DFT results

GGA-PBEsol predicts that ruthenium copper phosphide (RuCuP) (space group F$\bar{4}$3m) (at the lattice parameters of RuPdP) has a ρ(300 K) of 16.6 μΩ cm.
r²SCAN gives the Ti-Pt compound Ti$_{2}$Pt$_{3}$ (space group I4/mmm) a heat of formation of -0.90 eV atom⁻¹.
vdW-DF-cx gives the Zr-Ga compound Zr$_{2}$Ga (space group P6$_{3}$/mmc) a volume per atom of 19.4 Å³/atom. When Zr2Ga (I4/mcm) is measured, the volume is 20.39 Å³/atom (diffraction).
SevenNet-l3i5 (machine-learned potential) gives CsRbHOBr (space group Cm) (remark: without LO-TO splitting) a top zone-centre optical mode of 3686 cm-1.
r²SCAN predicts that the Sr-Mg-Pd-Zn compound SrMgPd$_{2}$Zn (space group I$\bar{4}$m2) has a ρ(300 K) of 9.6 μΩ cm.
GGA-PBEsol gives ordered MnSn$_{0.5}$Si$_{0.5}$ (space group Cmmm) a lattice parameter a of 4.101 Å, a b-axis length of 4.093 Å, a unit cell dimension c of 6.299 Å, a density ρ of 8.063 g/cm³, a mean nearest-neighbour distance of 2.504 Å and a Sn–neighbour distance averaged over the 12 closest atoms of 2.813 Å.
GGA-PBEsol predicts that LaNiMnGe2 (space group F222) has a volume per atom of 17.5 Å³/atom.
PET-OMat-S (machine-learned potential) gives Ga$_{2}$B$_{4}$As$_{3}$Sb$_{3}$ (space group P3m1) (-1% biaxial strain parallel to (0001)) (remark: without LO-TO splitting) a top zone-centre optical mode of 640 cm-1.
GGA-PBEsol gives In$_{3}$AlN$_{2}$SbP (space group Cm) (remark: without LO-TO splitting) a top zone-centre optical mode of 648 cm-1.
r²SCAN predicts that K4Ga3BC4 (space group Imm2) has a density ρ of 3.581 g/cm³, a mean nearest-neighbour distance of 2.236 Å, a lattice parameter a of 3.335 Å, a b-axis length of 20.62 Å, a unit cell dimension c of 5.723 Å and a B–neighbour distance averaged over the 3 closest atoms of 1.784 Å.
GGA-PBEsol predicts that hexagonal molybdenum phosphide ([11$\bar{2}$0]–[1$\bar{1}$00] shear strain: +0.75%) has an electron-phonon mass enhancement parameter λ of 0.268 and an electronic MFP λ$_{e}$ (T = 300 K) of 11.21 nm.
r²SCAN predicts that lanthanum tin oxide (La$_{6}$Sn$_{3}$O$_{2}$) (space group I4/mmm) has a volume per atom of 29.3 Å³/atom.
r²SCAN predicts that ScRh3 (space group Pm-3m) has a calculated band gap E$_{g}$ of 0.00 eV.
rSCAN gives LiNa$_{2}$BN$_{2}$ (space group I4/mmm) a volume per atom of 13.3 Å³/atom.
r²SCAN+rVV10 gives FrInS2 (space group C2/c) a calculated minimum direct energy gap of 2.780 eV.
HSE06+BSE predicts that ordered Mg$_{0.5}$Zn$_{0.5}$O (space group Cmmm) (under an applied pressure of 4.5 GPa) has a refractive index at 589 nm including excitonic effects of 1.898.